DFT results

We ran optB86b-vdW on silicon(II) chloride (SiCl2) (space group Pnma, #62) and found that its mean atomic volume is 28.4 Å³ per atom. Experimentally, SiCl2 (C2/c) has a volume of 30.35 Å³/atom (293 K, diffraction). We ran r2SCAN on Cs2ZrSeCl4 (space group P4/mmm, #123) and found that its mean atomic volume is 36.6 Å³ per atom. When ZrRuTe (space group F-43m) is calculated with r2SCAN, the high-frequency dielectric constant ε_∞ is 15.70, the lowest optical phonon frequency is 181 1/cm, the highest zone-centre vibrational frequency including the LO shift is 267 1/cm, the largest principal refractive index is 3.96 and the average Born effective charge of Ru is -6.07 e. We ran r2SCAN on NaH2Se(SeH) (space group P2_1, #4) and found that its density is 2.58 g/cm³, its energy relative to the most stable decomposition products is 34 meV per atom and its cohesive energy E_c is 2.52 eV per atom. We ran G0W0@r²SCAN (with r²SCAN's spin-orbit coupling added) on cubic caesium tin bromide (space group Pm-3m, #221) and found that its calculated min. direct gap (G0W0, incl. SOC) is 0.83 eV and its calculated E_g,dir − E_g (G0W0+SOC) is 0.00 eV. We ran r2SCAN on Na3RhSi (space group P-6m2) and found that its heat of formation is -0.18 eV per atom. We ran r2SCAN on MoAlB4 (space group P6/mmm, #191) and found that its density is 5.36 g/cm³, its energy relative to the most stable decomposition products is 85 meV per atom, its cohesive energy E_c is 5.84 eV per atom and its total DOS at the Fermi energy is 0.38 per eV per atom. We ran r2SCAN on LiNiPt2Sn2 (space group Cmmm, #65) and found that its density is 10.30 g/cm³, its energy relative to the most stable decomposition products is 108 meV per atom, its cohesive energy E_c is 4.45 eV per atom and its total DOS at the Fermi energy is 0.26 per eV per atom. When CsTi2NTe2 (space group P4/mmm, #123) is calculated with r²SCAN+rVV10, the maximum magnetic moment on an individual atom is 0.49 μ_B, the magnetization is 0.00 T, the abs((N_↑ − N_↓)/(N_↑ + N_↓)) at E_F is 0.0 % and the lowest energy among non-FM spin configurations, referenced to FM is -10.5 meV per magnetic atom. When Sc2BeBC2 (space group Imm2, #44) is calculated with r2SCAN, the density is 3.89 g/cm³, the energy relative to the most stable decomposition products is 14 meV per atom, the cohesive energy E_c is 6.18 eV per atom and the total DOS at the Fermi energy is 0.25 per eV per atom. When ThPtIn (space group P-62m, #189) is calculated with r2SCAN, the density is 12.88 g/cm³, the energy relative to the most stable decomposition products is -56 meV per atom, the cohesive energy E_c is 5.76 eV per atom and the total DOS at the Fermi energy is 0.41 per eV per atom. When CsRbBr6 (space group I422, #97) is calculated with r2SCAN, the calculated Kane energy E_P of the lowest direct interband transition is 3.07 eV.